Hf2ZrTiO8 (Pmm2); LDA (remark: doubtful: it includes the strain energy of another functional's geometry); formation enthalpy -3.69 eV per atom
tetragonal gamma-AlLiO2, ε_biax = +1% in the (001) plane; PBE; electron effective mass m* 0.47 mₑ
CoLaO2Se (Pmm2, orthorhombic); PBEsol; B_0 112 GPa
RhFe2YGe2 (Cmmm, orthorhombic); PBE; volume 15.7 A^3/atom
gamma-AlTi (P4/mmm, tetragonal), ε_biax = -1.2% in the (100) plane; LDA; density of states within about 0.2 eV of the Fermi energy 0.855 states/eV per atom; average electron speed at the Fermi level 3.875 10⁵ m/s; strain energy E_s 3.033 meV/atom; average in-plane normal stress (+ tensile, − compressive) -2.696 GPa
diamond cubic Sn; PBE; Poisson's ratio (Voigt–Reuss–Hill average) 0.261; Vickers hardness (empirical model) 3.043 GPa; longitudinal sound speed in the polycrystalline material 3.418 km s⁻¹; polycrystalline transverse sound velocity 1.943 km s⁻¹; elastic Debye temperature θ_D 193.1 K [experimental value: Debye temperature 210 K (gray); Sn (I41/amd): Vickers hardness 0.0706 GPa (polycrystal, 99.8% Sn, cast), longitudinal speed of sound 3.32 km/s (polycrystal, 295 K), transverse speed of sound 1.7 km/s (approximate); Sn (tetragonal, I41/amd): Poisson's ratio 0.33 (298 K)]
Ta2Si (I4/mcm, tetragonal), ε_biax = +2% in the (100) plane; LDA; volume 15.8 A^3/atom
Sn2Ni2La (I4/mmm, tetragonal), P = 8 GPa; PBEsol; volume 18.9 A^3/atom
AlScBi2O6 (P4/mmm, tetragonal); r2SCAN; formation enthalpy -2.20 eV per atom
Mo2W2BP (P2_1, monoclinic); r2SCAN; lattice parameter a 5.533 Å; cell length b 5.036 Å; c lattice constant 6.299 Å; density ρ 11.85 g/cc; mean distance to the closest neighbouring atom 2.281 Å; β (conventional cell) 106.1 °
Hf3ZrO8 (P-42m), -3.6% biaxial strain in the (001) plane; r2SCAN; volume 10.4 A^3/atom
RhCo3Pt (R3m), -0.8% biaxial strain in the (0001) plane; PBEsol; lattice parameter a 2.591 Å; c lattice constant 31.29 Å; density ρ 13.00 g/cc; mean distance to the closest neighbouring atom 2.485 Å; minimum first-shell distance around Co 2.421 Å; longest Co–neighbour distance in the first coordination sphere 2.628 Å